Computed values

When tetragonal CuAgPb₂S₂F₂ [P4̄m2] is calculated with HSE12, the calculated energy band gap is 2.4 eV.
We ran HSE06 on orthorhombic CoHf₁₅ [Cmmm] and found that its calculated energy band gap is 0.0 eV.
When CsPdC2N2Br [I4/mmm] (at 2 GPa) is calculated with HSE06, the calculated energy band gap is 2.5 eV.
When trigonal PbSiP₂ [P3m1] is calculated with LDA, the calculated energy band gap is 0.2 eV.
We ran WC on orthorhombic Lu₂S₃ [Fddd] and found that its calculated energy band gap is 1.5 eV. In experiments on Lu2S3 (R-3c), the band gap is 3.44 eV (295 K, optical absorption edge).
We ran HSE06 on trigonal PbSn₄ [P3̄m1] and found that its calculated energy band gap is 0.0 eV.
When monoclinic C₁₆H₆S₆ [C2/c] (under 1 GPa pressure) is calculated with DD-r2SCANH, the calculated energy band gap is 2.5 eV.
When tetragonal InNi₂Np₂ [P4/mbm] ([110] axis strained uniaxially by +1.2%) is calculated with HSE06 (remark: not the ground state), the calculated energy band gap is 0.0 eV.
When Pt2Ni3Pb4 [P3m1] (-2.25% biaxial strain in the (0001) plane) is calculated with HSE06, the calculated energy band gap is 0.0 eV.
We ran HSE06 on cubic InZnScY [P4̄3m] and found that its calculated energy band gap is 0.0 eV.
When cubic FeRbCl₃ [Pm3̄m] is calculated with revTPSS, the calculated energy band gap is 0.0 eV.
We ran GW (G₀W₀@r2SCAN) on rhombohedral GeI₃ [R3̄] and found that its calculated energy band gap is 3.9 eV.
We ran r2SCAN0 on AsSb3S3Te3 [Pm] and found that its calculated energy band gap is 1.0 eV.
When Pt2CoPdNi4Si4 [Amm2] (-1% biaxial strain in the (001) plane) is calculated with PBEsol, the calculated energy band gap is 0.0 eV.
We ran vdW-DF-C09 on trigonal Bi₂Zn₂Ba [P3̄m1] and found that its calculated energy band gap is 0.0 eV.
When In7GaSe4S4 [P3m1] (-0.75% uniaxial strain along [0001]) is calculated with HSE06+D3, the calculated energy band gap is 1.4 eV.
We ran optB88-vdW on trigonal W₃NbSe₇Te [P3m1] ([11̄00] axis strained uniaxially by +3%) and found that its calculated energy band gap is 0.0 eV.
We ran HSE06 on tetragonal AgBaSeF [P4/nmm] and found that its calculated energy band gap is 2.4 eV.
When rhombohedral Ga₇As₆Sb [R3m] ((0001) biaxial strain, ε = +1%) is calculated with HSE06, the calculated energy band gap is 0.4 eV.
We ran evGW0@PBEsol on monoclinic InAgMgTe₃ [Cm] and found that its calculated energy band gap is 1.2 eV.
When orthorhombic PbRb₂Sb₂ [Ibam] is calculated with DD-RSH-CAM, the calculated energy band gap is 1.0 eV.
We ran r2SCAN on tetragonal Al₈Ir [I4/mmm] and found that its calculated energy band gap is 0.0 eV.
We ran r2SCAN on a two-dimensional (2D) nanosheet of SnZrSSe₃ and found that its calculated energy band gap is 0.2 eV.
We ran r2SCAN on TiMnSb [P4/nmm] and found that its calculated energy band gap is 0.0 eV.